When the (111) surface of tetragonal potassium bromoplatinite (K₂PtBr₄) (P4/mmm, No. 123) (top layer Br, then K₂PtBr₂, from the bulk band edges) is calculated with r²SCAN+rVV10, the valence band maximum below the vacuum level is 5.8 eV.
When the (100) surface of tetragonal In₂AsP (P4̄m2, No. 115) (top layer InP, then InAs, from the bulk band edges) is calculated with HSE, the valence band maximum below the vacuum level is 5.4 eV.
We ran r²SCAN on the (001) surface of NaPTeO5 (P-1) (ending in O over Na, from the bulk band edges) and found that its valence band maximum below the vacuum level is 7.1 eV.
When the (101) surface of tetragonal Sr₂Fe₂OSe₂F₂ (I4/mmm, No. 139) (top layer Sr, then F, from the bulk band edges) is calculated with HSE, the valence band maximum below the vacuum level is 4.0 eV.
When the (101̄1) surface of C40 chromium disilicide (top layer half a plane of Si, then Si, from the bulk band edges) is calculated with HSE, the valence band maximum below the vacuum level is 4.8 eV.
When the (010) surface of Ba2Al6O11 (Pnnm) (ending in Ba over 2 O, from the bulk band edges) is calculated with r²SCAN, the valence band maximum below the vacuum level is 4.0 eV.
We ran r²SCAN+rVV10 on the (001) surface of tetragonal Sr₄As₂O (I4/mmm, No. 139) (top layer Sr, then As, from the bulk band edges) and found that its valence band maximum below the vacuum level is 3.6 eV.
In experiments on SrTiO3 (cubic perovskite, Pm-3m), the ionisation energy is 7.5 eV ((001) face, photoelectron spectroscopy). When the (101) surface of antiferrodistortive strontium titanium trioxide (top layer half a plane of SrO₃, then Ti, SrO₃ and Ti, from the bulk band edges) is calculated with r²SCAN, the valence band maximum below the vacuum level is 6.2 eV.
When the (10-2) surface of RbBa2(N3)5 (P2/c) (ending in N over N and Ba, from the bulk band edges) is calculated with r²SCAN, the valence band maximum below the vacuum level is 5.8 eV.
When the (31-42) surface of Sr3In(BO3)3 (R-3) (ending in SrO (out of Sr3B3O5) over O, O, Sr2B3O4 (out of Sr3B3O5) and 2 O, from the bulk band edges) is calculated with HSE, the valence band maximum below the vacuum level is 6.8 eV.
When the (100) surface of orthorhombic TbVO₃ (Pnma, No. 62) (top layer 2 O, then Tb, from the bulk band edges) is calculated with HSE (remark: 4f levels left out), the valence band maximum below the vacuum level is 4.9 eV.
We ran r²SCAN on the (010) surface of triclinic BaGa₂SiS₆ (P1, No. 1) (top layer S, then Ga, from the bulk band edges) and found that its valence band maximum below the vacuum level is 7.3 eV.
When the (210) surface of cubic perovskite AgZnF₃ (top layer AgF, then ZnF₂, from the bulk band edges) is calculated with HSE, the valence band maximum below the vacuum level is 8.4 eV.
When the (110) surface of MgScRhO4 (Imma) (ending in half a plane of Mg over 2 O, from the bulk band edges) is calculated with r²SCAN, the valence band maximum below the vacuum level is 4.3 eV.
We ran HSE on the (101̄1) surface of hexagonal Ca₁₀V₃O₁₂(PO₄)₃F₂ (P6̄, No. 174) (top layer O, then half a plane of Ca, O, O and CaOP, from the bulk band edges) and found that its valence band maximum below the vacuum level is 7.4 eV.
When the (001) surface of tetragonal tetrapotassium decachloro-μ-oxodiruthenate (K₄Ru₂OCl₁₀) (I4/mmm, No. 139) (top layer half a plane of K, then Cl, from the bulk band edges) is calculated with r²SCAN+rVV10, the valence band maximum below the vacuum level is 5.3 eV.